Calculated properties

When the reaction Si3H8(g) + H* → SiH3* + Si2H6(g) (exchange with a surface group; the molecule's Si atom gives one of its own H atoms to the leaving group, and takes the surface's) at a surface Si atom on H-covered Si(001)-2×1, strained by −1.5% in its plane (2.29 nm² cell) is calculated with ωB97M-V//r2SCAN+rVV10 (remark: not checked against measurements), the adsorption energy before reaction (negative if bound) is -0.59 eV, the reaction energy (from the separated reactants to the separated products) is -0.27 eV, the reaction energy (from the separated reactants to the adsorbed products, before desorption) is -0.68 eV and the desorption energy of the gaseous product is 0.41 eV. When the reaction RhCp(CO)2(g) + 1/2 H2(g) → Rh(s) + CpH(g) + 2 CO(g) is calculated with RPBE//rev-vdW-DF2 (remark: this method missed its lab check, putting depositions too far uphill), the electronic reaction energy is 1.35 eV, the reaction free energy with each gas at 1 bar (200 °C) is 0.25 eV, the reaction free energy with each gas at 1 bar (300 °C) is 0.03 eV and the reaction free energy with each gas at 1 bar (400 °C) is -0.18 eV. When 1/2[1-11](110) slip in cubic RuTi (space group Pm-3m) is calculated with DFT-r2SCAN (remark: not checked against measurements), the unstable stacking fault energy (also relaxed sideways) is 1713 mJ/m² and the fraction of the slip at the energy's maximum (also relaxed sideways) is 0.5. We ran rev-vdW-DF2 on CH3CHC(ads) on the mixed Mo–Si termination of tetragonal MoSi2(110) and found that its net Bader charge on the adsorbate is -1.62 e, its work function change on adsorption (one adsorbate per 1.25 nm²) is -0.15 eV and its highest harmonic wavenumber of the adsorbate is 3006 cm-1. We ran DFT-r2SCAN on a Ga atom (bonded to 4 O at 1.82 to 1.92 Å) in amorphous In-Ga-Zn oxide (In:Ga:Zn = 2:2:1) (defect-free, quenched sample 5) (remark: such values missed their lab check; a learned potential made the glass) and found that its quadrupole coupling C_Q of ⁷¹Ga is -19.5 MHz and its field-gradient asymmetry η is 0.89. When CpH on Mo(110) is calculated with detailed balance with unit sticking on r2SCAN+rVV10//rev-vdW-DF2 (remark: the same calculation in rev-vdW-DF2 missed its lab check on binding energies), the log10 of the desorption rate constant in s⁻¹ (200 °C) is -12.0, the log10 of the desorption rate constant in s⁻¹ (300 °C) is -6.7 and the log10 of the desorption rate constant in s⁻¹ (400 °C) is -3.1. We ran DFT-r2SCAN on a H_O center in m-HfO2 (3-fold O site, q = +1) and found that its distance from H to O (the nearest O) is 2.43 Å, its stretching force constant between H and O (the nearest O) is 2.1 eV/Å², its distance from H to O (the 2nd nearest O) is 2.47 Å and its stretching force constant between H and O (the 2nd nearest O) is 1.9 eV/Å². We ran scalar-relativistic MP2 on the beryllium–magnesium neutral-atom pair in isolation (lowest-lying state found, measured from the free-atom dissociation limit) (remark: not checked against measurements; less sure, as one determinant describes the pair poorly) and found that its interaction energy (0.8 Å apart) is 41.28 eV, its interaction energy (0.9 Å apart) is 28.69 eV, its interaction energy (1 Å apart) is 21.03 eV, its interaction energy (1.1 Å apart) is 16.05 eV, its interaction energy (1.2 Å apart) is 12.57 eV and its interaction energy (1.3 Å apart) is 9.983 eV. We ran DFT-PBEsol on randomly placed Si vacancies in Hf2Si (space group I4/mcm) (6.2 per 100 lattice sites, or 19% of the Si sites) and found that its shortest distance from Si to the nearest Si is 2.49 Å, its shortest distance from Si to the nearest Hf is 2.70 Å and its shortest distance from Hf to the nearest Hf is 2.82 Å. When the gas-phase reaction S(NEtMe)2 → S(NHMe)(NEtMe) + C2H4 is calculated with transition-state theory on PBE0-D3(BJ) (remark: not checked against measurements), the log10 of the high-pressure rate constant in s⁻¹ (200 °C) is -17.7, the log10 of the high-pressure rate constant in s⁻¹ (300 °C) is -12.3 and the log10 of the high-pressure rate constant in s⁻¹ (400 °C) is -8.5. When the reaction Cu(Cp)* → Cu* + (Cp)* on Al-terminated θ-CuAl2(001) is calculated with rev-vdW-DF2 (remark: the saddle has no imaginary mode on a rigid slab; the surface itself rearranges), the Cu-C distance in the transition state (breaking bond) is 2.53 Å, the net Bader charge on the adsorbate in the transition state is -1.51 e and the zero-point correction to the forward barrier is -0.04 eV. We ran DFT-r2SCAN on an O atom (bonded to 2 In and 1 Ga; 2.83 Å from the defect) at an O vacancy holding one H (charge +1; as H on metal; the missing O was bonded to 2 Ga and 1 Zn; nearest metals Ga at 1.7 Å, Ga at 1.9 Å, Zn at 2.3 Å, Ga at 3.6 Å and In at 3.8 Å) in low-density a-InGaZnO4 model with ρ = 4.75 g·cm⁻³ (remark: not checked against measurements; a learned potential made the glass; without the cell's charged background, about 0.2 eV higher per unit of positive charge; with the core hole its sign may differ) and found that its initial-state O 1s binding-energy shift (relative to its element's mean in the defect-free film) is 0.23 eV and its initial-state O 1s binding-energy shift (relative to the same atom without the defect) is 0.37 eV. When a nearest-neighbor C_Si–P_Si pair in α-quartz SiO2 (space group P3221) (charge 0, spin 1/2, about C1 symmetry, nucleus: C with 3 O at 1.35 to 1.37 Å, part of the defect and with the most spin) is calculated with PBEsol on HSE06 geometries (remark: this charge is never the stable one), the isotropic ¹³C hyperfine coupling a is 429 MHz, the axial ¹³C hyperfine coupling b (A∥ = a + 2b) is 65.0 MHz and the net spin on the atom (in its Voronoi cell) is 0.614 electrons. We ran r2SCAN+rVV10 on polar orthorhombic ZrO2 (space group 29) with a cation-site Ce fraction of 6.25% ((111)-oriented film, ε = -1% (biaxial), one Zr30Ce2O64 special quasirandom structure, monodomain, x1 along the long cell axis, x3 along P referenced to fluorite) and found that its clamped-ion piezoelectric constant e33 is 0.66 C/m², its internal-strain part of the piezoelectric constant e33 is -2.60 C/m² and its clamped-ion elastic constant C33 is 426 GPa. When AbC AcB-stacked antiparallel bilayer PtSe2 (under +2% biaxial strain, stacking listed bottom to top, anions in uppercase) is calculated with optB86b-vdW (remark: not checked against measurements), the valence band maximum relative to the vacuum above is -5.184 eV and the conduction band minimum relative to the vacuum above is -4.758 eV. We ran DFT-r2SCAN on the 180° domain wall on (11-20) in wurtzite BN (the armchair inversion boundary, at -4% biaxial strain across the polar axis) (remark: not checked against measurements) and found that its wall energy is 1096.0 mJ/m², its barrier for the whole wall to move one step is 1049.8 mJ/m² and its change in polarization across the wall is 455.0 μC/cm². We ran HSE06 on r2SCAN+rVV10 geometries on monolayer GeS in the SnS structure (nonpolar phase at the polar phase's lattice constants, under -4% biaxial strain) (remark: not checked against measurements) and found that its energy relative to the polar form is 643.29 meV per 4-atom cell. When a Sn_Al center in zinc blende AlP (space group F-43m) (+1 charge state, 1 × 10²⁰ defects per cm³, excluding phonon scattering by free carriers) is calculated with r2SCAN + T-matrix and Boltzmann transport (remark: this method missed its lab check on dopants that give free carriers; the defect's scattering is probably a little low), the mean phonon-defect scattering rate (1 THz) is 0.50 ns⁻¹, the mean phonon-defect scattering rate (1.5 THz) is 4.0 ns⁻¹, the mean phonon-defect scattering rate (2 THz) is 29 ns⁻¹, the mean phonon-defect scattering rate (3 THz) is 200 ns⁻¹, the mean phonon-defect scattering rate (4 THz) is 77 ns⁻¹ and the mean phonon-defect scattering rate (6 THz) is 56 ns⁻¹. We ran B2GP-PLYP-D3(BJ)//ωB97X-D3(BJ) on gaseous n-C4F9 (name: nonafluorobutyl radical) and found that its adiabatic ionization energy is 9.01 eV and its adiabatic electron affinity is 2.01 eV. When gaseous [(CuI)2]⁻ (doublet, rearranged, anion of: copper monoiodide dimer) is calculated with ωB97X-D3(BJ), the Cu-Cu distance is 2.582 Å and the shortest Cu-I distance is 2.434 Å. When an O atom (bonded to H and C, and to Ru of the surface) of intact adsorbed CF3COOH on clean RuAl(110) (adsorption density 1.00 nm⁻²) is calculated with PBEsol ΔSCF on r2SCAN+rVV10 geometries (remark: not checked against measurements), the core-level O 1s binding-energy shift (relative to O bonded to H and C in gaseous CF3COOH, after adding the adsorbate-free surface's work function) is -3.06 eV. When zirconium substituted on the hafnium site at the 180° domain wall on (010) in ferroelectric Pca2_1 Hf0.5Zr0.5O2 (with the tetragonal pattern reversed and the polar layers in register, which is locally Pbca, cations ordered in planes that alternate along c, at +1% biaxial strain across the polar axis, charge 0, defect at (0, 0, 0) of the non-polar parent's cell, one defect per 53 Å² of wall) is calculated with r2SCAN+rVV10, the shortest bond of Zr (at its best place at the wall) is 2.06 Å, the Bader charge of Zr (at its best place at the wall) is 2.69 e, the shortest bond of Zr (in its preferred domain) is 2.05 Å and the Bader charge of Zr (in its preferred domain) is 2.69 e. When polar orthorhombic (Pca21) ZrO2 with Gd on 6.25% of the cation sites and compensating vacancies on 1.56% of the O sites (uniform cation-plane-crossing switching path through Pbcm (oxygen crosses), (001) film, ε_biax = -2%, one quasirandom Zr30Gd2O63 cell) is calculated with DFT-r2SCAN (remark: not checked against measurements), the switching barrier is 149.2 meV per formula unit, the energy of the reversed state relative to the start, with the dopants left in place is 17.5 meV per formula unit and the spontaneous polarization (half the charge switched along c) is 68.4 μC/cm². When hexagonal CaCu5 (space group P6/mmm) (r2SCAN-relaxed structure) is calculated with DFT-PBEsol, the mean Fermi velocity is 8.04 ×10⁵ m/s. We ran scalar-relativistic PBE0 on an isolated pair of neutral S and Re atoms (lowest electronic state found, relative to the separate atoms) (remark: not checked against measurements; lacks spin-orbit coupling, which matters here) and found that its interaction energy (1.6 Å apart) is 3.168 eV, its interaction energy (1.8 Å apart) is -2.029 eV and its interaction energy (2 Å apart) is -3.813 eV. When the reaction Cl(g) → Cl(surface) on clean Ir(111) surface after uptake of 7.9 Cl atoms/nm² (0.76 nm² slab cell) is calculated with r2SCAN+rVV10 (remark: this method missed its lab check), the mean reaction energy (from zero up to this coverage) is -3.18 eV. When Dy-doped orthorhombic Pbcn HfO2 with 6.25% of cation sites doped and charge-compensating O vacancies on 1.56% of O sites (stress-free, Hf30Dy2O63 SQS supercell, one configuration) is calculated with r2SCAN+rVV10 (remark: not checked against measurements), the shortest edge of the pseudocubic cell is 4.964 Å, the middle edge of the pseudocubic cell is 5.197 Å and the longest edge of the pseudocubic cell is 5.639 Å. Experimentally, LaMg2Ni (Cmcm) has a = 4.227, b = 10.303, c = 8.36 Å (on the paper's own axes). We ran DFT-r2SCAN on orthorhombic LaMg2Ni (space group Cmcm) (setting with a shortest and b longest) and found that its lattice constant a is 4.295 Å, its lattice constant b is 10.092 Å and its lattice constant c is 8.236 Å. We ran ωB97M-V//ωB97X-D3(BJ) on the gas-phase dissociation InMe3(NH3)⁻ (in loosely held pieces) → InMe2(NH3)⁻ (as loosely held pieces) + CH3 (remark: not checked against measurements; the ion is at best metastable; a dipole-bound anion wouldn't show in this basis) and found that its dissociation energy at 0 K is 1.72 eV. When the elementary step HI* + O* → OH* + I* on NbSi2(10-12) with Si termination is calculated with optB88-vdW//rev-vdW-DF2 (remark: not checked against measurements; the surface itself rearranges), the reaction energy (each species adsorbed separately) is -0.99 eV. We ran HSE06 on r2SCAN geometries on a Zn atom (neighbours O at 1.93, 1.94 and 2.12 Å; nearest metal In at 2.98 Å; 1.89 Å from the defect) at an O vacancy (charge +1; the missing O was bonded to 2 In, 1 Ga and 1 Zn; nearest metals Ga at 1.8 Å, Zn at 1.9 Å, In at 2.7 Å, In at 2.8 Å and Zn at 3.3 Å) in a-InGaZnO (In:Ga:Zn = 2:1:2) (remark: not checked against measurements; a learned potential made the glass; the isotropic part lacks core polarization; this form is never the stable one in HSE06) and found that its isotropic ⁶⁷Zn hyperfine coupling is 217 MHz, its principal ⁶⁷Zn hyperfine value (smallest in size) is 209 MHz, its principal ⁶⁷Zn hyperfine value (middle in size) is 210 MHz and its principal ⁶⁷Zn hyperfine value (largest in size) is 233 MHz. When the reaction N-H* + MoCl5 → N-MoCl4* + HCl at a full inhibitor layer of butanoic acid (bound by nPrCOOH + NH2* → C4H7O2* + NH3; 4.3 per nm²) on amorphous Si3N4 with 4.3 NH2 and 4.3 NH per 100 Å² of surface (in-plane cell area 1.16 nm², pressure of the gas 10 Pa) is calculated with transition-state theory on rev-vdW-DF2//r2SCAN+rVV10 (remark: not checked against measurements; from a constrained structure, not a true saddle; its edge-sharing tetrahedra may be unusually reactive; its electronic state is in doubt; one patch of a glass that a learned potential made; the separated products may be too high; the slab has a lower form; with estimated vibrations), the log10 of the net rate per site in s⁻¹, ignoring competing reactions (250 °C) is -15.4, the log10 of the net rate per site in s⁻¹, ignoring competing reactions (400 °C) is -12.4 and the log10 of the net rate per site in s⁻¹, ignoring competing reactions (550 °C) is -10.5.